rock-salt NaF (space group Fm-3m) by DFT-PBE -> volume 13.0 Å³/atom; vs measured: volume 12.44 Å³/atom (303 K, diffraction)